Ce₇La₄O₂₀ [P1̄] by r²SCAN → bulk modulus 155 GPa
Nb₂O₁₁Sr₆ [P1] by BSE on r2SCAN → linear dichroism of the O K edge 4.56 Mb, depth of the O K edge's first peak under the conduction band by the Bethe-Salpeter equation 1.4 eV
O₃SrZn₂ [Immm] by HSE06 → static permittivity 24.3
cubic F₆GeRb₂ by a calculation of effective masses (r2SCAN on HSE06's structure, without spin-orbit coupling) → holes' distance to the next band at their edge 0.00 eV
NiCu3 [Cmmm], (110) surface by r²SCAN → surface energy 1.86 J/m²
CuNi₉O₁₀ [P1̄] by r2SCAN+U → largest atomic moment 1.66 μB, magnetisation 0.06 T
stannite Cu2ZnSiS4 [I-42m] by r2SCANh (remark: without LO-TO splitting) → top optical phonon 514 cm⁻¹
CdVO3Cl [Pnma] by HSE06 → energy of formation -1.94 eV per atom
H₇Mn₄ [P6₃/mmc] by r2SCAN+rVV10 → energy of formation -0.08 eV per atom
B₄BiO₁₂Sc₃ [R3] by r²SCAN → bulk modulus 141 GPa
NpRh₄Zn₃ [P4/mmm] by r²SCAN → net moment 0.34 μB per atom
AlInO₃ [P6₃/mmc] by HSE06 → computed least direct gap 4.39 eV
CaGaZn [Imm2] by r²SCAN → density 4.70 g/cm³, energy above competing phases -12 meV/atom, cohesive energy 2.62 eV/atom, states at Fermi level 0.32 per eV per atom
AlGeTe₃ [R3̄] by r2SCAN+D4 → volume 29.8 Å³ per atom
O₂SeY₂ [P3̄m1] by HSE06 → computed band gap 3.14 eV
calcite LuBO3 [R-3c] by G0W0 from r2SCAN, with spin-orbit coupling where it matters, at 300 K → density-of-states mass of the holes by G0W0 5.09 mₑ
Al₄CO₄ [Cmc2₁] by r²SCAN → volume 12.4 Å³ per atom [lab value: volume 12.46 Å³/atom (diffraction)]
Cu₂MgO₄ [I4₁/amd] by Boltzmann equation in the hybrid HSE06 → ratio of the best direction's lattice thermal conductivity to the worst's at 300 K by the Boltzmann equation in HSE06 7.28, lattice thermal conductivity in its worst direction at 300 K by the Boltzmann equation in HSE06 6.53 W/(m K), mean width of the phonons, as a share of their frequency, in HSE06 at 300 K 0.9 %, mean lattice thermal conductivity at 300 K by the Boltzmann equation in HSE06 33.85 W/(m K)
Mn₂O₄Si [I4̄2d] by r²SCAN → bulk modulus 121 GPa [lab value: Mn2O4Si (Pnma): bulk modulus 128.9 GPa (300 K, adiabatic, isotropic average)]
Hf6NiSb2 [P-62m] by Ziman's formula (on r2SCAN's electron-phonon coupling, with PBEsol's spin-orbit correction) → rise of the phonon-limited resistivity with temperature at 300 K 0.351 % per K
AsSZr₂ [R3m] by r²SCAN → shear modulus 57 GPa, Young's modulus 149 GPa
Al₂B₂Fe₂Pd [Cmmm] by r²SCAN → net moment 0.00 μB per atom
Sm3GaO6 [Cmc21] by r²SCAN → lattice thermal conductivity in its best direction at 300 K by the Boltzmann equation in r2SCAN 6.23 W/(m K), rise in the lattice thermal conductivity in r2SCAN at 300 K with one isotope of each element 0.98 %
KSe₈Sn₄ [R3̄m] by r2SCAN+rVV10 → shear modulus 11 GPa, Young's modulus 29 GPa